Computed values

* orthorhombic CsDyZnTe3 (Cmcm, #63): vdW-DF-cx V/N 34.8 Å³ per atom [lab value: volume 35.46 Å³/atom (153 K, diffraction)]
* rhombohedral titanium(III) fluoride: r2SCAN+U magnetic moment 0.25 μ_B/atom